Calculated properties

Crystal, Space group, Functional, Volume per atom [Å^3/atom], experiment
As2Cl2Zn, R-3m, r2SCAN+D4, 24, -
γ-phosphorus(V) nitride, Imm2, r2SCAN+rVV10, 9, volume 9.25 Å³/atom (diffraction)
As2CsInSb2, C2, r2SCAN+rVV10, 36, -
Li2O2Ti, P63/mmc, DFT (r2SCAN), 8, -
BiBrNd, P4/nmm, r2SCAN+rVV10, 31, -
C7Cr9N2, P-6m2, DFT (r2SCAN), 8, -
L10 FeNi, P4/mmm, DFT (r2SCAN), 11, volume 11.49 Å³/atom (diffraction)
Cu2Ni3P8, P-1, DFT (r2SCAN), 16, -
FeNb2O12Ti3, Pmna, r2SCAN+U, 11, -
BiNSe2Th, P4/nmm, hybrid DFT (HSE06), 25, -
BiPt2SbSc2, F-43m, hybrid DFT (HSE06), 22, -
CsAg4InSnAs4Se12, I-4, r2SCAN+rVV10, 28, -
As4CaSr5, Fdd2, r2SCAN+rVV10, 31, -
BaKNbO6Ti, R3m, DFT (r2SCAN), 13, -
BiNaTe4Y4, R-3m, DFT (r2SCAN), 31, -
Be6C12Hf2SiW6, C2/m, hybrid DFT (HSE06), 9, -
Li2Na3O5Sb, C2/m, DFT (r2SCAN), 12, -
Cs4Ge2PbSn, I-4, DFT (r2SCAN), 44, -
CuDy2KO4, P-3m1, r2SCAN+U, 16, -
W4O7, Fd-3m, r2SCAN+U, 11, -
O7STe2, Pmn21, r2SCAN+D4, 14, volume 14.33 Å³/atom (diffraction)
Mg8Mn2Ni3O13, P-1, r2SCAN+U, 10, -
Mg2Ni2Al2O9, P-3c1, DFT (r2SCAN), 9, -
NaYF4, I41/amd, DFT (r2SCAN), 13, -
Ti6Sn2O, P-3m1, DFT (r2SCAN), 16, -
(SF3)(BF4), P213, r2SCAN+rVV10, 19, (SF3)(BF4) (Pnma): volume 13.77 Å³/atom (diffraction)
PtSeTe, R3m, r2SCAN+rVV10, 25, -
Ag2BaSnTe4, I-42m, r2SCAN+rVV10, 33, -
As4Ge, R-3m, vdW-DF3-opt2, 20, -
As8CdIn4Sn2Zn, P-4, rev-vdW-DF2, 28, -
Pt2Cu, P-3m1, optB86b-vdW, 14, -
Cd7Ge39K2Sr6, R3, r2SCAN+rVV10, 24, -